At the r²SCAN+rVV10 level, CsRbCu₂TiO₄ (Ima2) shows a V/N of 18.0 Å3/atom.
At the DFT (PBEsol) level, Sc₂AsSe (R3̄m) shows a V/N of 19.8 Å3/atom.
At the r2SCAN meta-GGA level, Cs4La7Th5Ge10Se14 (P1) shows a V/N of 32.4 Å3/atom.
According to r2SCAN meta-GGA, strontium tantalum carbide (SrTa₂₆C₂₇) (P3̄m1) has a V/N of 11.3 Å3/atom.
According to r2SCAN meta-GGA, intermetallic Pr₃Nd₂Pt₂Bi (Fmm2) has a V/N of 29.1 Å3/atom.
At the r2SCAN meta-GGA level, KNaCaLu₄O₈ (P2₁/m) shows a V/N of 15.4 Å3/atom.
At the r²SCAN+rVV10 level, scandium zirconium telluride (ScZrTe₄) (P2/m) shows a V/N of 30.6 Å3/atom.
At the r2SCAN meta-GGA level, intermetallic TbNi₄In (F4̄3m) shows a V/N of 14.2 Å3/atom.
At the r2SCAN meta-GGA level, platinum monosilicide (PtSi) (I4/mcm) shows a V/N of 19.9 Å3/atom. Experiment gives PtSi (Pnma) a volume of 14.95 Å³/atom (diffraction).
At the r²SCAN+rVV10 level, PtSc6Cl10 (P-1) shows a V/N of 23.3 Å3/atom.
According to r²SCAN+U+rVV10, manganese titanium fluoride (Mn₂Ti₂F₁₅) (P2₁) has a V/N of 13.6 Å3/atom.
At the r2SCAN meta-GGA level, cobalt nickel boride (Co₅Ni₃B₄) (Amm2) shows a V/N of 8.6 Å3/atom.
According to r2SCAN meta-GGA, intermetallic FeRu₂Al₃ (Cmmm) (non-spin-polarized) has a V/N of 12.7 Å3/atom.
At the r2SCAN meta-GGA level, intermetallic RbBaPtAu₂ (Cmcm) shows a V/N of 30.4 Å3/atom.
At the HSE06 hybrid DFT level, In11Ga12Ge2P23 (P3m1) shows a V/N of 22.9 Å3/atom.
According to r2SCAN meta-GGA, α-niobium(IV) oxide (I4₁/a) has a V/N of 11.8 Å3/atom. In experiments on it, the volume is 11.68 Å³/atom (diffraction).
At the r²SCAN+rVV10 level, Cs2Rb2PdTe2Cl2 (Cmmm) shows a V/N of 34.3 Å3/atom.
According to r²SCAN+rVV10, indium selenochloride (InSeCl) (P2₁/c) has a V/N of 26.5 Å3/atom.
At the r²SCAN+rVV10 level, potassium magnesium selenide (K₂MgSe₂) (Ibam) shows a V/N of 30.3 Å3/atom.
According to r²SCANh, TlLa₁₅In₁₅IrO₄₈ (P1) has a V/N of 13.8 Å3/atom.
According to r2SCAN meta-GGA, nickel platinum rhodium oxide (Ni₂PtRhO₈) (P2/m) has a V/N of 9.6 Å3/atom.
At the r2SCAN meta-GGA level, Bi₂TeO₆ (P4₂/mnm) shows a V/N of 14.8 Å3/atom.
At the DFT (PBEsol) level, CsNiV3O9 (P-6c2) shows a V/N of 15.9 Å3/atom.
According to r²SCAN+rVV10, Rb3LiHf11Te24 (P-1) has a V/N of 34.1 Å3/atom.